Calculations on the (101) AgCuHgSnTe4 surface (space group I-4, no. 82) with the study of adsorption in HSE06+D4 (starting from r2SCAN+rVV10's structures) (remark: on one of two sides that nearly tie) yield a ΔE_ads of S (HSE06-D4) of 0.00 eV and a HSE06+D4 adsorption energy difference (O minus S) of 1.565 eV. Calculations on the (111) Ag2Au2In surface (space group C2/c, no. 15) with DFT (r2SCAN) yield a specific surface energy of 0.87 J/m2. Calculations on Pd3S4Tl2 (space group Fmmm, no. 69) with HSE06 with spin-orbit coupling yield a minimum direct gap minus fundamental gap from HSE06 with spin-orbit coupling of 0.30 eV and a HSE06 band gap reduction due to spin-orbit coupling of 0.07 eV. Calculations on GeMg2Rh (space group P63/mmc, no. 194) with r2SCAN, for its lowest face yield a surface energy γ of 0.85 J/m2 and a Φ of 2.72 eV. With hybrid DFT (HSE06), we obtain for BaMg2Ga2N4 (space group P4/m) a calculated Eg (direct) of 2.86 eV and a calculated Eg (with SOC) of 2.84 eV. With DFT (r2SCAN), we obtain for B2ClLaO4 (space group P-1, no. 2) a V/N of 13.5 Å³ per atom. Measurements on it find a volume of 13.53 Å³/atom (diffraction). Calculations on LaOS (space group Cmce, no. 64) with DFT (r2SCAN) yield a density of 5.29 g cm⁻³, an energy relative to competing phases of -4 meV atom⁻¹ and a cohesive energy (E_coh) of 6.13 eV/atom. Calculations on Gd4N2S3 (space group C2/m, no. 12) with DFT (r2SCAN) yield a bulk modulus B0 of 79 GPa.